First-principles data

compound  symmetry  case  experiment  method  remark  result
TlScGeCl6  -  (11-20)-oriented film, about 10 Å thick (on the ordered crystal's own axes), with F for the outermost Cl  -  N12-SX  -  EA 2.71 eV
Ti5C4O  R-3m, #166  neutral C vacancy (site 1 of 2), 40-atom cell  -  PBEsol+DMFT  -  largest screened d-shell local moment in the paramagnetic phase 0.145 μ_B; largest instantaneous d-electron local moment 1.539 μ_B
In7Te10  R32, #155  -  -  sX-LDA  -  calculated widest band gap in the vicinity of the Fermi level 1.304 eV; calculated E_LUMO − E_HOMO 1.304 eV
211 MAX phase AlNb2C  -  -  -  PBEsol+SOC  -  density of states within about 0.4 eV of the Fermi energy 0.376 states/eV per atom
Lu2CaO4  Cmcm, #63  Ca-site Sb, 1 in 4  -  PBE0-1/3  doubtful  calculated widest band gap in the vicinity of the Fermi level 3.025 eV
Ga6PAs5  C2  -  -  PBEsol  without LO-TO splitting  highest optical phonon frequency at Γ 346 cm⁻¹
Ti12Sn3Pb  Imm2  -  -  r2SCAN  -  enthalpy of formation -0.28 eV/atom
Ga5IrTi  P4/mmm, #123  Ga-site Hg (11-fold site), 1 in 20  -  vdW-DF2  doubtful: the cells may differ in a second way, such as a distortion that only some of them made, so their differences needn't come from the stated change  density of states within about 0.4 eV of the Fermi energy 0.425 states/eV per atom
Mo3Ni  Pm-3n  Ta substituting for Mo, 1 in 24  -  r2SCAN  -  density of states within about 0.4 eV of the Fermi energy 1.066 states/eV per atom
Ga2Sr5(100) surface  C2/c, #15  9.0 Å film  -  PBEsol  -  surface formation energy 0.48 J m⁻²
full-Heusler SnPd2Y  -  -  band gap 0 eV (a metal, no gap)  r²SCAN+SOC  -  calculated band gap 0.00 eV
Cd3Zn5Hg2S2Te8  P1, #1  -  -  GAM  -  electron effective mass 0.05 m0
Cr3Si-type PtTi3  -  -  -  r²SCAN+SOC  -  density of states within about 0.4 eV of the Fermi energy 1.161 states/eV per atom
A15 Mo3Pt  Pm-3n  Zn substituting for Pt, 1 in 8  -  PBEsol  -  energy of substitution 0.50 eV
FeLa2LiO6  R-3, #148  Fe-site P, 1 in 4  -  PBEsol  not the ground state  energy of substitution -3.76 eV
TlLi2Cl3(010) surface  Immm, #71  5.1 Å film  -  HSE06  -  VBM depth below vacuum 7.62 eV